Simulation summary

r²SCAN+D3(BJ) run on C4H4N8 (P2_1/c, monoclinic) finished: wavenumber of the lowest-lying optical phonon at the Brillouin zone centre (negative if imaginary) = 38.11 cm⁻¹
rSCAN run on PbMg2Se2Te (P3m1) finished: theoretical E_gap = 0.98 eV
r2SCAN meta-GGA run on SrPd3Au2 (P6/mmm) finished: density of states within about 0.2 eV of the Fermi energy = 0.499 states/eV per atom
PET-OMat-S (machine-learned potential) run on HfPd (P4/nmm), +3% biaxial strain in the (110) plane, other dimensions held finished: strain energy E_s = 29.00 meV/atom, avg. in-plane stress (+ = tension) = 7.836 GPa
MACE-MPA-0 (machine-learned potential) run on LuNiP2 (P4/nmm) finished: volume = 15.8 Å³/atom
DD-RSH-CAM+SOC run on SnPt2S3Se3 (P3m1), -2.4% biaxial strain in the (0001) plane, other dimensions held finished: theoretical smallest direct gap = 1.514 eV
HSE06 hybrid DFT run on ordered InAs0.25Sb0.75 (Amm2, orthorhombic) finished: theoretical E_gap = 0.00 eV
r2SCAN meta-GGA run on LaPtGa2 (Cmcm, orthorhombic) finished: theoretical E_gap = 0.00 eV
BEEF-vdW run on Ca2CdZnSe4 (Fmm2) finished: median optical transition energy E_med = 4.977 eV
HSE12s run on YGa (Cmcm, orthorhombic), ε_[100] = -1%, uniaxial finished: volume = 24.1 Å³/atom [experimental value: unstrained YGa (Cmcm): volume = 23.79 Å³/atom (diffraction)]
r2SCAN meta-GGA run on CsCdCO3H (P-6m2, hexagonal) finished: E_f = -1.20 eV per atom
GFN1-xTB (tight binding) run on HfW4Se10 (P-3m1, trigonal) finished: volume = 19.4 Å³/atom